First-principles data

HSE06 hybrid DFT predicts that Lu3C2 (space group P-3m1) has a calculated E_gap of 0.0 eV.
optB88-vdW gives InGa3AlSb5 (space group R3m) (+2% biaxial strain in the (0001) plane, other dimensions held) a calculated E_gap of 0.0 eV.
SOGGA11 predicts that rutile germanium(IV) oxide (applied [001]–[110] shear of +3%) has a calculated E_gap of 2.1 eV. Experimentally, unstrained GeO2 (rutile, P42/mnm) has a band gap of 4.68 eV (10 K, optical absorption).
r2SCAN meta-GGA predicts that Rb2LuScS4 (space group P2/m) has a calculated E_gap of 2.3 eV.
DFT (PBEsol) predicts that TiNb2Au9 (space group P-3m1) has a calculated E_gap of 0.0 eV.
CAM-B3LYP gives C (space group Fd-3m) (+2.4% biaxial strain in the (110) plane) a calculated E_gap of 8.4 eV. Experiment gives unstrained C (diamond II, Fd-3m) a band gap of 5.47 eV.
PBEsol+DMFT predicts that NbRhCo3Ni (space group R3m) has a calculated E_gap of 0.0 eV.
HISS gives Li4Hf2ZnIn5 (space group I4/mmm) a calculated E_gap of 0.0 eV.
r²SCAN+SOC predicts that Co3AgC (space group Pm-3m) has a calculated E_gap of 0.0 eV.
HSE06 hybrid DFT predicts that HfNiGe (space group P63mc) has a calculated E_gap of 0.0 eV.
HSE06 hybrid DFT predicts that KSmSe2 (space group R-3m) (at a pressure of 1 GPa) has a calculated E_gap of 0.0 eV.
HSE06 hybrid DFT predicts that Y2InP (space group R-3m) has a calculated E_gap of 0.0 eV.
HSE06+D3(BJ) gives delta-GaSe (space group P63mc) (-2% uniaxial strain along [1-100]) a calculated E_gap of 1.9 eV. Experimentally, GaSe (P63mc) has a band gap of 3.5 eV (film, 1 layer, 77 K, scanning tunnelling spectroscopy).
HSE06 hybrid DFT gives Heusler ScCu2In (space group Fm-3m) (-1% biaxial strain in the (001) plane) a calculated E_gap of 0.0 eV.
DFT-LDA gives P4SeS (space group P-1) a calculated E_gap of 0.2 eV.
DD-RSH-CAM gives Ca2PtSe (space group P4/mmm) a calculated E_gap of 1.7 eV.
HSE06 hybrid DFT predicts that SrTeF6 (space group C2/m) has a calculated E_gap of 5.7 eV.
HSE06 hybrid DFT gives BaSrPdAg (space group F-43m) a calculated E_gap of 0.0 eV.
HSE06 hybrid DFT predicts that Mg6Ag2Pd (space group P-3m1) (with the lattice vectors of Mg6Rh2Pd) has a calculated E_gap of 0.0 eV.
TPSSh gives SrHfO3 (space group Cmcm) (+2% biaxial strain in the (001) plane, other dimensions held) a calculated E_gap of 4.9 eV. When unstrained SrHfO3 (cubic perovskite, Pm-3m) is measured, the band gap is 6.1 eV.
DFT-LDA predicts that LiCu2VSe2S2 (space group P2) has a calculated E_gap of 0.8 eV.
HSE06 hybrid DFT gives cubic tantalum(IV) carbide (uniaxial strain ε = +3% along [111]) a calculated E_gap of 0.0 eV.
TPSS gives Fr2CuAgTiS4 (space group C222) (uniaxial strain ε = -2% along [010]) a calculated E_gap of 1.7 eV.
HLE17 predicts that BaHfBi2O8 (space group C2/m) has a calculated E_gap of 0.8 eV.